Within GGA-PBEsol, trigonal In2B4P3Sb3 (P3m1) is found to have a shear modulus (Hill average) of 52.64 GPa, a Young's modulus (Hill average) of 131.6 GPa, an elastic constant C11 of 155.7 GPa, an elastic constant C12 of 49.23 GPa, an elastic constant C13 of 41.74 GPa and an elastic constant C33 of 217.6 GPa.
trigonal ordered Cd0.5Hg0.5S (P3m1) (+1.2% (0001) biaxial strain) was studied in GGA-PBEsol, where its lattice constant a equals 4.200 Å, its lattice constant c equals 6.675 Å, its density equals 6.142 g/cm³, its mean distance to the nearest neighbour equals 2.546 Å, its shortest distance from S to its first shell of neighbours equals 2.541 Å and its longest distance from S to its first shell of neighbours equals 2.564 Å.
orthorhombic BaSrIn4S4Se4 (C222) (P = 4 GPa) was studied in HSE06, where its lowest optical phonon at the zone centre (negative if imaginary) equals 39.44 cm⁻¹.
B11 TiAg (P4/nmm) (+2.4% shear strain between [100] and [001]) was studied in HSE06, where its calculated band gap equals 0.0 eV.
LaTi2AlC (P4/mmm) was studied in SCAN+rVV10 (remark: doubtful: the cells may be in different spin or electronic states, so their differences needn't come from the stated change), where its density of states within about 0.2 eV of the Fermi level equals 0.949 states/eV per atom.
Within GGA-PBEsol, monoclinic Sr2In2O2Te3 (C2/m) (fixed Sr2Bi2O2Te3 cell) (remark: without LO-TO splitting) is found to have a highest zone-center phonon frequency of 474 cm-1.
La2C2N4ClF (Pm) was studied in vdW-DF2, where its formation energy equals -1.7 eV/atom.
Within HSE06, TlKCl2 (R-3m) is found to have a volume of 33 Å³/atom.
hexagonal HfS (hafnium sulfide) (P63/mmc) (fixed TiS cell) was studied in HSE06, where its density of states within about 0.2 eV of the Fermi level equals 0.286 states/eV per atom and its mean Fermi velocity equals 5.177 10⁵ m/s.
V5Pd (Cmmm) was studied in HSE06, where its formation energy equals -0.1 eV/atom.
Experiment gives unstrained Cu2GeS3 (Cc) a band gap of 1.59 eV (exciton photoluminescence). orthorhombic Cu2GeS3 (Imm2) (-2.25% uniaxial deformation along [010]) was studied in r²SCAN, where its calculated band gap equals 0.0 eV.
Within GGA-PBEsol, monoclinic Sr2La2O2S3 (C2/m) (remark: without LO-TO splitting) is found to have a highest zone-center phonon frequency of 524 cm-1.
Within HSE06, rhombohedral KRhSe2 (potassium rhodium selenide) (R3m) is found to have a calculated band gap of 1.8 eV.
orthorhombic SrCaRh4Sn4 intermetallic (Cmmm) (+1.5% uniaxial deformation along [001]) was studied in r²SCAN, where its longest distance from Sn to its first shell of neighbours equals 2.941 Å and its mean transverse strain equals -0.411 %.
orthorhombic ZrPt5 intermetallic (Cmmm) was studied in GGA-PBEsol, where its lowest optical phonon at the zone centre (negative if imaginary) equals 95.10 cm⁻¹.
LuIr (P63/mmc) was studied in r²SCAN, where its calculated band gap equals 0.0 eV.
monoclinic Ni6Au3ZnCu2 intermetallic (C2/m) was studied in r²SCAN, where its density of states within about 0.4 eV of the Fermi level equals 0.878 states/eV per atom, its spin polarisation near the Fermi level equals -59.84 % and its largest spin moment on one atom equals 0.570 μB.
Within MS0, orthorhombic MgSiN2 (Pna21) (+1.6% biaxial strain in the (001) plane) is found to have a volume of 11 Å³/atom.
Within SevenNet-l3i5 (machine-learned potential), AgLaCoAl2 (P4/mmm) (remark: without LO-TO splitting) is found to have a highest zone-center phonon frequency of 502 cm-1.
orthorhombic YPdAs (yttrium palladium arsenide) (Pnma) was studied in PET-OMat-S (machine-learned potential), where its bulk modulus equals 103 GPa.
AuNi5 (Cmmm) was studied in PBEsol+DMFT, where its calculated band gap equals 0.0 eV.
Within r²SCAN, cubic LiTaPtCd intermetallic (F-43m) is found to have a hole mass (harmonic mean over directions) of 0.391 m_e.
Within GGA-PBEsol, tetragonal CaRhMnSi2 (calcium rhodium manganese silicide) (I-4m2) is found to have a volume of 16 Å³/atom.
Experimentally, unstrained CdS (hexagonal, P63mc) has a density of 4.83 g/cm³ (293 K). Experimentally, unstrained CdS (wurtzite, P63mc) has a = 4.16, c = 6.76 Å (300 K). Within r²SCAN, wurtzite CdS (P63mc) (-2% uniaxial deformation along [0001]) is found to have a lattice constant a of 4.192 Å, a lattice constant c of 6.631 Å, a density of 4.755 g/cm³, a mean distance to the nearest neighbour of 2.541 Å, a shortest distance from Cd to its first shell of neighbours of 2.541 Å and a longest distance from Cd to its first shell of neighbours of 2.542 Å.